Simulation summary

NiAs-type VS by SevenNet-0 (machine-learned potential) -> cell volume per atom 13.3 A^3/atom; vs measured: volume 14.21 Å³/atom (diffraction)
hexagonal CaCdPH (space group P6_3mc, #186) by PBEsol+D3(BJ)-ATM -> low-frequency dielectric constant 14.4
orthorhombic NiSn (space group Cmcm, #63) by HSE06 hybrid DFT -> cell volume per atom 16.0 A^3/atom; vs measured: NiSn (P63/mmc): volume 18.18 Å³/atom (diffraction)
rhombohedral Ta2V3Fe (space group R-3m, #166) by DFT (PBEsol) -> theoretical VBM–CBM gap 0.00 eV
tetragonal TaNb2Rh3 (space group P4/mmm, #123) by HSE06 hybrid DFT -> wavenumber of the lowest-lying optical phonon at the Brillouin zone centre (negative if imaginary) 77.55 cm-1
Ga2Al3P2N3 (space group R3m) by r2SCAN meta-GGA -> crystal density 3.761 g/cm^3, mean nearest-neighbor separation 1.988 Å, unit-cell parameter a 3.415 Å, length of lattice vector c 42.53 Å, mean bond length between the N site and its 4 nearest neighbours 2.014 Å
BaCaZnAu2 (space group I-4m2) by PET-OMAD-S (machine-learned potential) -> wavenumber of the lowest-lying optical phonon at the Brillouin zone centre (negative if imaginary) 36.24 cm-1
Pb3Si (space group Pmma) by SevenNet-l3i5 (machine-learned potential) (remark: doubtful: it relaxed to a cell whose proportions differ from the given one's by over 8%) -> formation enthalpy 0.38 eV/atom
CaSn2N2 (space group R-3m) by rev-vdW-DF2 -> wavenumber of the lowest-lying optical phonon at the Brillouin zone centre (negative if imaginary) 63.02 cm-1
tetragonal Nb3Si2 (space group P4/mbm, #127) by DFT (PBEsol) -> bulk resistivity at room temperature 45.8 μΩ-cm
orthorhombic Cs2TlCl3 (space group Immm, #71), -1.5% biaxial strain parallel to (001) by DFT (PBEsol) (remark: without LO-TO splitting) -> maximum zone-center phonon frequency (no LO-TO splitting) 139 cm-1
tetragonal Ca4AsSe2Cl (space group I4/mmm, #139) by DFT (PBEsol) -> formation enthalpy -1.87 eV/atom
tetragonal ScNb2Mn3 (space group P4/mmm, #123), P = 8 GPa by r²SCAN+SOC (remark: doubtful: the cells may be in different spin or electronic states, so their differences needn't come from the stated change) -> D(E) averaged from about 0.2 eV below to about 0.2 eV above EF 0.762 states/eV per atom, highest spin moment of any atom 0.918 μB, maximum absolute local orbital moment 0.021 μB
cubic MgTe (space group Fm-3m, #225), P = 0.5 GPa by HSE06 hybrid DFT -> theoretical direct band gap 3.066 eV; vs measured: MgTe (F-43m) at ambient pressure: band gap 3.5 eV (quoted in the Experimental column of Table 1)
VRuAgAu (space group Pmmm) by PET-OMat-S (machine-learned potential) -> incompressibility 159 GPa
rhombohedral ordered GaP0.2As0.6Sb0.2 (space group R3m, #160) by DFT (PBEsol) -> unit-cell parameter a 4.037 Å, length of lattice vector c 49.47 Å, crystal density 5.181 g/cm^3, mean nearest-neighbor separation 2.441 Å, d_min(As–first shell) 2.433 Å, d_max from As to its first coordination shell 2.466 Å
Y2NiMg (space group P4/mmm) by HISS -> D(E) averaged from about 0.2 eV below to about 0.2 eV above EF 0.541 states/eV per atom
rhombohedral InTe (space group R3m, #160), -1.5% biaxial strain parallel to (0001) by r²SCAN+D3(BJ) (remark: without LO-TO splitting) -> maximum zone-center phonon frequency (no LO-TO splitting) 211 cm-1
cubic LiAgTe (space group F-43m, #216) by DFT (PBEsol) -> unit-cell parameter a 6.424 Å, crystal density 6.073 g/cm^3, mean nearest-neighbor separation 2.782 Å
cubic Ra2CdSeO6 (space group Fm-3m, #225) by LAK -> theoretical direct band gap 0.518 eV
tetragonal La2Pd2PBiO2 (space group P4mm, #99) by DFT (PBEsol) -> D(E) averaged from about 0.2 eV below to about 0.2 eV above EF 0.485 states/eV per atom
orthorhombic Ru2Ge (space group Immm, #71) by PET-MAD-S 1.6 (machine-learned potential) -> polycrystalline shear modulus in the Voigt-Reuss-Hill approximation 77.21 GPa, Hill Young's modulus EH 207.8 GPa, largest normal-mode wavenumber at the simulation cell's Brillouin-zone center 285.3 cm-1, Poisson's ratio (Hill) 0.346, longitudinal wave velocity of the polycrystalline aggregate 5.556 km s⁻¹, polycrystalline shear wave velocity 2.696 km s⁻¹
tetragonal YTi2Rh3 (space group P4/mmm, #123) by DFT (PBEsol) -> polycrystalline shear modulus in the Voigt-Reuss-Hill approximation 53.60 GPa, Hill Young's modulus EH 144.7 GPa, elastic stiffness coefficient c11 231.8 GPa, elastic stiffness coefficient c12 119.2 GPa, elastic stiffness coefficient c13 120.3 GPa, elastic stiffness coefficient c33 267.0 GPa
rhombohedral Sr2BiI (space group R-3m, #166) by evGW0@r²SCAN -> theoretical VBM–CBM gap 1.95 eV
tetragonal Na2AgPO4 (space group I-42m, #121) by r2SCAN meta-GGA -> electron band mass 0.47 m_0
SrRuP (space group P4/nmm), -1.6% biaxial strain in the (001) plane by SevenNet-0 (machine-learned potential) (remark: without LO-TO splitting) -> maximum zone-center phonon frequency (no LO-TO splitting) 353 cm-1
Al4NP2Bi (space group P-4m2) by PET-MAD-S 1.6 (machine-learned potential) -> formation enthalpy -0.45 eV/atom
tetragonal Co2PtNi (space group I4/mmm, #139), -2% biaxial strain parallel to (100) by AM05 -> net magnetization 1.15 μB per atom
cubic Ba2LuFeO6 (space group Fm-3m, #225) by r²SCAN-L (remark: not the ground state) -> cell volume per atom 13.5 A^3/atom
monoclinic HfS3 (space group P2_1/m, #11), strained +5.4% in shear between [100] and [010] by MACE-MPA-0+D3(BJ) (machine-learned potential) -> wavenumber of the lowest-lying optical phonon at the Brillouin zone centre (negative if imaginary) 64.36 cm-1
Ta2NbC3 (space group P4/nmm) by HSE06 hybrid DFT -> D(E) averaged from about 0.4 eV below to about 0.4 eV above EF 0.243 states/eV per atom
rhombohedral GeAs2Te4 (space group R-3m, #166), ε_[1-100] = -1.2%, uniaxial by rVV10 -> wavenumber of the lowest-lying optical phonon at the Brillouin zone centre (negative if imaginary) -70.80 cm-1